Compound  Symmetry  Case  experiment  Method  Remark  Result
RbCN  Pmmn, #59  -  -  GGA-PBEsol  -  mean electron effective mass 1.16 m_e
HfTi3Ge2  Fmm2  -  -  PET-OMat-S (machine-learned potential)  -  bulk modulus 127 GPa
ordered AlP0.25As0.25Sb0.5  Pmm2, #25  -  -  LDA  doubtful: it includes the strain energy of another functional's geometry  formation energy -0.30 eV/atom
AgPdSc  Cmcm, #63  +3% shear, axes [010] and [100]  -  r²SCAN  -  density of states within about 0.2 eV of the Fermi level 0.462 states/eV per atom; energy relative to the unstrained cell 2.763 meV/atom; shear stress 1.703 GPa
rock-salt titanium mononitride  Fm-3m, #225  (111) in-plane biaxial strain of -1%  unstrained TiN (Fm-3m): volume = 9.49 Å³/atom (diffraction)  PET-MAD-S 1.6 (machine-learned potential)  -  volume 9.4 Å³/atom
Ti2Co3Al  P4/mmm  -  -  r²SCAN  -  formation energy -0.49 eV/atom
BiAu  Cmcm, #63  -  -  PET-OMAD-S (machine-learned potential)  without LO-TO splitting  highest zone-center phonon frequency 154 cm-1
Cd4Hg4S7Se  P3m1  -  -  Stillinger-Weber (force field)  -  elastic constant C44 28.09 GPa; Poisson's ratio (Hill average) 0.290; longitudinal speed of sound in a polycrystal 4.059 km/s; transverse speed of sound in a polycrystal 2.207 km/s; elastic Debye temperature 249.7 K
In2Zn  I4/mcm, #140  -  -  HSE12s+SOC  -  density of states within about 0.2 eV of the Fermi level 0.375 states/eV per atom
TlAgSe  Pnma, #62  -  -  HSE06  -  theoretical smallest direct gap 1.247 eV
AuCs2Cl  R-3m, #166  -  -  HSE06  -  theoretical band gap 3.38 eV
Au2Al2SSe3  C2  -  -  GGA-PBEsol  -  volume 22.4 Å³/atom
Al2Ru3Ta  P4/mmm, #123  -  -  GGA-PBEsol  -  density of states within about 0.4 eV of the Fermi level 0.421 states/eV per atom
copper selenophosphate (Cu3PSe4)  P-43m, #215  -  Cu3PSe4 (Pmn21): volume = 20.45 Å³/atom (diffraction)  vdW-DF3-opt1  -  volume 20.4 Å³/atom
ordered PbSe0.5S0.25Te0.25  Pm, #6  -  -  GGA-PBEsol  -  density 6.735 g/cm³; mean distance to the nearest neighbour 2.929 Å; lattice constant a 6.144 Å; lattice constant b 4.694 Å; lattice constant c 9.801 Å; β of the conventional cell 90.17 °
Li2AuGe  F-43m  -  -  r²SCAN  -  density of states within about 0.2 eV of the Fermi level 0.251 states/eV per atom; mean Fermi velocity 9.975 10⁵ m/s; Drude plasma energy (mean over directions) 6.838 eV; resistivity times mean free path, ρλ (mean over directions) 11.03 10⁻¹⁶ Ω m²